Simulation summary

Compound	Space group	System	Theory	Remark	Result	lab value
Cu5Ga intermetallic	Cmmm, #65	+2% (001) biaxial strain, out-of-plane dimension fixed	LDA	-	computed band gap 0.00 eV	-
Ag5Sn	R32	+3.6% biaxial strain in the (10-10) plane	r²SCAN	-	lowest ω_opt(Γ) (< 0 if imaginary) 44.46 1/cm	-
Pd2CuGa	P4/mmm	-	RPA@r2SCAN	-	formation energy -0.53 eV per atom	-
AgLa2 intermetallic	P4/mmm, #123	-	MACE-MPA-0 (machine-learned potential)	-	formation energy -0.18 eV per atom	-
CaCu4Tl intermetallic	F-43m, #216	-	PBEsol+D3(BJ)	-	computed band gap 0.00 eV	-
cubic BaSi2	-	(111) biaxial strain, ε = -2%	HSE	without LO-TO splitting	highest-frequency Γ mode without LO–TO splitting 398 1/cm	BaSi2 (orthorhombic, Pnma): highest zone-centre phonon = 486 cm⁻¹ (film, Raman microscopy)
ordered K0.5Na0.5ZnP	P-3m1, #164	-	DD-PBE0	-	computed band gap 1.72 eV	-
InGa2BAs4	Cm, #8	-	PET-OMat-S (machine-learned potential)	-	Debye temperature from elastic constants 314.7 K	-
Rb2H2Se	C2/c, #15	-	HSE06+BSE	-	Eb^exc of the direct-exciton ground state 0.923 eV; optical gap (lowest bright exciton) 3.310 eV; index of refraction n at a wavelength of 589 nm accounting for electron-hole attraction 2.193	-
Ba2Sr2As2O	I4/mmm, #139	with the lattice vectors of Ba2Ca2As2O	GGA-PBEsol	-	computed smallest direct gap 0.221 eV	-
Ba2SrO3	Immm	-	BEEF-vdW	without LO-TO splitting	highest-frequency Γ mode without LO–TO splitting 315 1/cm	-
PbBiO2I	I4mm	-	r²SCAN	-	V/N 22.7 Å^3/atom	-
ordered Cd0.5Hg0.25Zn0.25Te0.75S0.25	Pmm2, #25	-	r²SCAN	-	V/N 30.7 Å^3/atom	-
TiReSSe3	P3m1	-	LDA	-	net magnetic moment μ 0.11 μB per atom	-
LaYNb4Ru6 intermetallic	I4/mmm, #139	-	r2SCAN+SOC	-	formation energy -0.30 eV per atom	-
Hg2Ge2P3Bi	C2, #5	-	PET-MAD-S 1.6 (machine-learned potential)	-	Hill shear modulus 27.08 GPa; polycrystalline Young's modulus (Hill) 70.71 GPa; Poisson's ratio (Hill) 0.305; speed of sound (longitudinal, polycrystalline) 3.712 km/s; aggregate shear-wave velocity VS 1.965 km/s; Debye temperature from elastic constants 223.3 K	-
Pd5Sn intermetallic	R32, #155	-	MACE-MPA-0 (machine-learned potential)	-	Hill shear modulus 36.96 GPa; polycrystalline Young's modulus (Hill) 102.4 GPa; C11 204.4 GPa; C12 139.0 GPa; C13 101.4 GPa; C33 237.4 GPa	-
Sc2IrAg	Fm-3m	-	LDA	-	electronic DOS in a window of about ±0.2 eV centered on the Fermi energy 0.612 states/eV per atom; avg. Fermi velocity vF 4.706 10⁵ m/s	-
Sc2SiGeS6	R3	-	rVV10	-	electron band mass 1.41 mₑ	-
D019 WCo3	-	(10-10) biaxial strain, ε = -3%	EAM (force field)	-	lowest ω_opt(Γ) (< 0 if imaginary) 69.85 1/cm	-
ZnTlAsSe	R3m, #160	with the lattice vectors of ZnInAsSe	r2SCAN-L	-	computed band gap 0.00 eV	-
Mo2Pt3Ag3 intermetallic	Amm2, #38	-	BLYP	-	electronic DOS in a window of about ±0.2 eV centered on the Fermi energy 1.102 states/eV per atom	-
CrGaNbVO8	Cm, #8	-	GGA-PBEsol	-	electron band mass 1.26 mₑ	-
TeS2	C2	+3.6% biaxial strain in the (100) plane	vdW-DF-cx	doubtful: it relaxed to a cell whose proportions differ from the given one's by over 8%	V/N 24.8 Å^3/atom	-